Computed values

Compound  Space group  Case  Functional  Remark  Result  lab value
Si₆BAs  No. 160  -  r²SCAN  -  mass per unit volume 2.88 g cm⁻³; formation energy with respect to competing phases 87 meV atom⁻¹; cohesive energy per atom 4.60 eV per atom  -
AgPbBi3Te3  Pm-3m  -  r2SCAN+rVV10  -  shear modulus of elasticity 23 GPa; Young's modulus E 61 GPa  -
Sc₂Cu₂Ge₄O₁₃  No. 11  -  r2SCAN+U  -  maximum local magnetic moment 0.72 Bohr magnetons; saturation magnetisation μ_0M_s 0.00 T; E(lowest non-FM order) − E(FM) -13 meV per magnetic atom  -
Be₃ZnTe₄  No. 8  -  r²SCAN  -  mass per unit volume 5.20 g cm⁻³; cohesive energy per atom 3.22 eV per atom  -
Ga₄PbGe₃Sb₄O₂₄  No. 25  temperature: 300, bands: hse06, carriers: electrons, doping: 19  phonons at Γ and the response to a field (r2SCAN)  -  relative permittivity εr (static, AMSET input) 13.7; effective polar optical phonon energy ħω_po 68 meV  -
YCa₂AsSe₂  No. 71  -  r2SCAN+rVV10  -  calculated energy band gap 0.58 eV  -
Mg₆LuKSe₂S₆  No. 164  -  r²SCAN  -  E_f -1.71 eV per atom  -
LaAsTe  No. 62  -  r2SCAN with spin-orbit coupling  -  E_inv (r2SCAN, negative for inverted bands) 0.25 eV  -
T′-La2CuO4  I4/mmm  -  Boltzmann equation in r2SCAN+U  without scattering by spins  ratio of κph along the most conductive direction to that along the least conductive (300 K, Boltzmann equation, r²SCAN+U) 1.93; r2SCAN+U BTE phonon thermal conductivity κph in the direction of poorest heat conduction at room temperature 4.36 W m-1 K-1; κl,avg (300 K, phonon BTE, r2SCAN+U) 7.06 W m-1 K-1  -
Al₄GaP₅  No. 44  -  r2SCAN+rVV10  -  E_f -0.68 eV per atom  -
GeS  No. 11  -  r2SCAN+rVV10  -  cell volume per atom 20.9 Å^3/atom  GeS (Pnma): volume 20.48 Å³/atom (diffraction)
BeScSi  No. 129  -  r²SCAN  -  mass per unit volume 3.08 g cm⁻³; formation energy with respect to competing phases 109 meV atom⁻¹; cohesive energy per atom 4.68 eV per atom; electronic density of states at the Fermi level N(EF) 0.60 per eV per atom  -
B2 IrSc  -  -  PBEsol  -  resistivity × mean free path (ρλ) 25.1 10⁻¹⁶ Ω m²; resistivity × electron MFP, best axis 25.1 10⁻¹⁶ Ω m²; ρλ along the worst axis 25.1 10⁻¹⁶ Ω m²; majority-minus-minority spin polarisation of the current 0.00 %  -
Cu₃GeS₄  No. 121  (101) surface  r2SCAN+rVV10  -  surface energy per unit area 0.75 J m-2  -
TiNiLa₂O₆  No. 11  -  r2SCAN+U  -  lowest optic-mode frequency ω_opt,min 85 1/cm  -
ZnMgSiO₄  No. 74  -  r²SCAN  -  cell volume per atom 9.5 Å^3/atom  -